First-principles data

Within MACE-MPA-0 (machine-learned potential), Na2TaVS4 (space group P-6) is found to have an aggregate shear-wave velocity VS of 2.935 km/s and a Debye temperature from elastic wave velocities of 371.4 K. C10H6N2O4 (space group P-1) (P = 1.5 GPa) was studied in r2SCAN+D4, where its mean atomic volume equals 9.1 Å³/atom. As measured, C10H6N2O4 (P-1) at ambient pressure has a volume of 10.78 Å³/atom (diffraction). Within r2SCAN+D3(BJ), C24H12B2N4S4 (space group P-1) (P = 1 GPa) (remark: without LO-TO splitting) is found to have a highest Γ-point phonon frequency of 3225 cm⁻¹. AuPS2 (space group Pm) was studied in r2SCAN+D3(BJ), where its calculated E_gap equals 0.87 eV. MnCoPt6Ni6 (space group Cm) was studied in DFT-r2SCAN, where its density of states within about 0.4 eV of the Fermi energy equals 0.824 states/eV per atom, its spin polarization P close to the Fermi level equals -50.76 % and its largest on-site spin moment equals 3.815 μ_B. La2Ni3 (space group Cmce) (+2% strain applied along the [001] axis) was studied in DFT-PBEsol, where its mean atomic volume equals 18.4 Å³/atom. As measured, unstrained La2Ni3 (Cmce) has a volume of 19.68 Å³/atom (diffraction). CuAg3Zn2Si2S8 (space group P1) (+1% strain applied along the [010] axis) was studied in DFT-r2SCAN, where its hole conductivity effective mass (directional harmonic mean) equals 0.925 m_e, its total energy per atom referenced to zero strain equals 0.399 meV atom⁻¹ and its uniaxial stress σ (positive in tension) equals 0.681 GPa. C4H3N3 (space group Pc) (+4.5% strain applied along the [001] axis) was studied in N12, where its calculated E_gap equals 4.27 eV. Within SevenNet-0 (machine-learned potential), TiSi3O8 (space group P2/m) is found to have a mean atomic volume of 8.7 Å³/atom. Within DFT-PBEsol, B2 IrAl (space group Pm-3m) (+0.75% biaxial strain in the (111) plane) (remark: doubtful) is found to have a density of states within about 0.2 eV of the Fermi energy of 0.333 states/eV per atom and a mean carrier speed at the Fermi energy of 3.933 10⁵ m/s. Ba2PtHgN (space group P4/mmm) was studied in MACE-MPA-0 (machine-learned potential), where its E_f equals -0.48 eV per atom. Within vdW-DF-cx, Nb3B4 (space group Immm) (+4.5% shear, axes [010] and [100]) is found to have a density of states within about 0.2 eV of the Fermi energy of 0.297 states/eV per atom. Within DFT-r2SCAN, In3AlP2Sb2 (space group Cm) is found to have an E_f of -0.29 eV per atom. Within DFT-PBEsol, Sn3P4 (space group P-43m) (+0.8% biaxial strain in the (111) plane) is found to have an absorption edge at α = 10 μm⁻¹ of 1.450 eV, a R at 589 nm of 48.74 %, a refractive index at a wavelength of 589 nm of 4.780, an imaginary part of the refractive index at 589 nm of 1.971, a refractive index at a wavelength of 193 nm of 0.938 and an imaginary part of the refractive index at 193 nm of 2.445. Zr3W2 (space group I4/mmm) was studied in PET-MAD-S 1.6 (machine-learned potential) (remark: without LO-TO splitting), where its highest Γ-point phonon frequency equals 187 cm⁻¹. Within PET-OMAD-S (machine-learned potential), TaNbAl6 (space group Amm2) is found to have a compression modulus of 121 GPa. Within vdW-DF-cx, TlAlF6 (space group R-3) is found to have a compression modulus of 48 GPa. Within rVV10, TiSn2NbTe8 (space group P3m1) (remark: without LO-TO splitting) is found to have a highest Γ-point phonon frequency of 231 cm⁻¹. Within DFT-HSE06, PbCd3SeTe3 (space group R3m) is found to have a calculated E_gap of 1.67 eV. Li2ZnSn (space group F-43m) was studied in DFT-PBEsol, where its compression modulus equals 48 GPa. Within TPSS, α-LiBi is found to have a density of states within about 0.2 eV of the Fermi energy of 0.322 states/eV per atom and a mean carrier speed at the Fermi energy of 13.65 10⁵ m/s. NaLi2AgI4 (space group Aem2) was studied in HSEsol, where its calculated E_gap equals 3.89 eV. RbGaTe2 (space group Ama2) was studied in DFT-PBEsol, where its me* equals 0.68 m_e. Within SevenNet-0 (machine-learned potential), ZrCuSi (space group P63/mmc) is found to have a mean atomic volume of 16.1 Å³/atom. Within DFT-r2SCAN, LaScGeN2O2 (space group P3m1) is found to have a mean atomic volume of 15.8 Å³/atom. Ti2Al3Co3 (space group R-3m) was studied in PET-OMat-S (machine-learned potential), where its compression modulus equals 139 GPa. Within DFT-PBEsol, Re6IrCo (space group P4/mmm) is found to have an E_f of -0.04 eV per atom. LaRhGa (space group P-62m) was studied in MACE-MPA-0 (machine-learned potential), where its lowest Γ-point phonon frequency excluding acoustic modes (imaginary reported as negative) equals 72.40 cm⁻¹. PtCoPb2O6 (space group R-3) was studied in DFT-HSE06, where its density of states within about 0.2 eV of the Fermi energy equals 0.356 states/eV per atom, its spin polarization P close to the Fermi level equals -0.88 % and its largest on-site spin moment equals 2.726 μ_B. Ag3InAl2Se6 (space group I-4) (P = 4 GPa) was studied in PET-MAD-S 1.6 (machine-learned potential), where its mean atomic volume equals 24.1 Å³/atom. Within DFT-r2SCAN, InGa2AlP4 (space group P-42m) is found to have a calculated E_gap of 1.78 eV. YGeTaO6 (space group P312) (biaxial ε∥ = -3%, (0001) plane) was studied in DFT-PBEsol, where its absorption edge at α = 10 μm⁻¹ equals 4.406 eV, its R at 589 nm equals 14.60 %, its refractive index at a wavelength of 589 nm equals 2.236, its imaginary part of the refractive index at 589 nm equals 0.000, its refractive index at a wavelength of 193 nm equals 2.094 and its imaginary part of the refractive index at 193 nm equals 0.880.